First-principles data

Task: estimate the HSE06+D3(BJ) result for F2O6P2Pb (space group No. 147).
Answer: theoretical Eg (direct) 4.640 eV

Q: What does HSE06 give for Pt2Se5TeZr (space group No. 8) (remark: doubtful: it relaxed to a cell whose proportions differ from the given one's by over 8%)?
A: The theoretical Eg (direct) is 1.462 eV and the hole effective mass (harmonic mean over directions) is 0.560 m₀.

Task: estimate the r2SCANh result for AlInSe6Zn3 (space group No. 146).
Answer: theoretical Eg (direct) 2.392 eV

Task: estimate the optPBE-vdW result for Ba3O9SrTa2 (space group No. 176) (at 6 GPa).
Answer: theoretical Eg (direct) 4.059 eV

Task: estimate the DD-RSH-CAM result for C3H6Cl6Si3 (space group P-1).
Answer: theoretical Eg (direct) 8.924 eV

Task: estimate the LDA result for Al4CdSb4Se (space group No. 160) (+2.4% uniaxial strain along [11-20], other dimensions held).
Answer: theoretical Eg (direct) 0.642 eV

Task: estimate the GLLB-SC result for Ag3CuS8Si2Zn2 (space group No. 1).
Answer: theoretical Eg (direct) 2.747 eV

Q: What does HSE06+D3 give for C2H7N3O2 (space group No. 2) (at 4 GPa)?
A: The theoretical Eg (direct) is 5.006 eV.

Task: estimate the evGW0@r2SCAN result for Ag2SSe3SiZn (space group No. 8) (+1.2% biaxial strain in the (001) plane).
Answer: theoretical Eg (direct) 1.873 eV

Q: What does r²SCAN give for AsB7N3P3 (space group No. 44) (at 8 GPa)?
A: The theoretical Eg (direct) is 0.466 eV.

Task: estimate the HSE06 result for BeHg2ZnTe4 (space group R3m).
Answer: theoretical Eg (direct) 1.039 eV

Q: What does HSE06 give for InGaAl3Sb5 (space group R3m)?
A: The theoretical Eg (direct) is 0.944 eV.

Task: estimate the HSE06 result for CaGeO5Ti (space group No. 15).
Answer: theoretical Eg (direct) 4.588 eV

Q: What does DD-r2SCANH give for rutile-type zirconium oxide (space group No. 136)?
A: The theoretical Eg (direct) is 5.882 eV.
Experiment gives ZrO2 (monoclinic, P21/c) a smallest direct gap of 5.3 eV (electron energy loss spectroscopy).

Q: What does r²SCAN give for Cu3La3Sb4 (space group No. 220) (-1.5% biaxial strain in the (110) plane)?
A: The theoretical Eg (direct) is 0.387 eV.

Q: What does TASK give for aluminium telluride (space group No. 109)?
A: The theoretical Eg (direct) is 3.164 eV.
In the lab, Al2Te3 (hexagonal, P63mc) shows a band gap of 2.3 eV.